DFT results

With HSE06, we obtain for MoN in P63/mmc, no. 194 (external pressure of 4.5 GPa) a calculated Eg of 0.00 eV. In the lab, MoN (P63mc) at ambient pressure shows a band gap of 0 eV (a metal, no gap).
With HSE12s, we obtain for CeIrSi3 in I4mm, no. 107 a calculated Eg of 0.00 eV. Experiment gives it a band gap of 0 eV (a metal, no gap).
With DD-RSH-CAM, we obtain for Cs2RbKF4 in P2/m a calculated Eg of 11.26 eV.
With LDA (VWN), we obtain for HfMoS3Te in P3m1 (at 1 GPa) a calculated Eg of 0.00 eV.
Calculations on ScInW2N6 in Pm, no. 6 ((100) in-plane biaxial strain of -3%) with HSEsol yield a calculated Eg of 2.42 eV.
With PBEsol+DMFT, we obtain for RhIr2Al4 in R-3m a calculated Eg of 0.00 eV.
With DD-r²SCANH, we obtain for LaBiO4 in C2/c, no. 15 a calculated Eg of 3.01 eV.
Calculations on monoclinic KO3Cl in P21/m, no. 11 with HSE06 yield a calculated Eg of 7.47 eV. In the lab, it shows a band gap of 8.0 eV (reflection and photoemission yield spectra).
Calculations on ScInGa2N4 in P2/m with HSE06 yield a calculated Eg of 1.93 eV.
Calculations on Sr4OSe3 in P4/mmm, no. 123 with evGW0@PBEsol yield a calculated Eg of 3.37 eV.
With AM05, we obtain for Ge5Si2C in Cmm2, no. 35 (external pressure of 4 GPa) a calculated Eg of 0.00 eV.
Calculations on MgTiIrAl in F-43m (+2.4% biaxial strain in the (001) plane) with r²SCAN0 yield a calculated Eg of 2.29 eV.
Calculations on BiRhBr6 in C2, no. 5 with rMGGAC yield a calculated Eg of 1.72 eV.
With PBEsol, we obtain for MgHfZrPd in P4mm, no. 99 a calculated Eg of 0.00 eV.
Calculations on PbTi2SnO6 in Amm2, no. 38 ((001) in-plane biaxial strain of +1.2%) with DD-PBE0 yield a calculated Eg of 2.48 eV.
With DD-r²SCANH+SOC, we obtain for beta-HfMo2O8 in C2/c (+2% biaxial strain in the (001) plane) a calculated Eg of 5.29 eV.
Calculations on PNO2F6 in C2/m, no. 12 (external pressure of 3 GPa) with HISS yield a calculated Eg of 7.15 eV.
Calculations on Ge4TeSe3 in R3m, no. 160 with HSE06 yield a calculated Eg of 0.25 eV.
With r2SCAN, we obtain for In2GaTe2Se in P-3m1, no. 164 (+3% equibiaxial strain in (11-20), other strain components zero) a calculated Eg of 0.00 eV.
With LDA+U, we obtain for Au2ZnSiS4 in Pmn21, no. 31 ((001) in-plane biaxial strain of -3.6%) a calculated Eg of 1.20 eV.
With GW (G0W0 from PBE), we obtain for Al3BN2P2 in P-4m2, no. 115 (+2.4% equibiaxial strain in (001), other strain components zero) a calculated Eg of 1.46 eV.
Calculations on Bi2S2Te in C2/m (+1.5% uniaxial strain along [100], other dimensions held) with PBE0 yield a calculated Eg of 2.23 eV.
With evGW0@r²SCAN, we obtain for Ba2CdB2O6 in C2/m a calculated Eg of 5.59 eV.
Calculations on Lu4Ir2AgAuC2 in I4/mmm, no. 139 (under +3.38% shear between [100] and [001]) with r²SCAN+SOC yield a calculated Eg of 0.00 eV.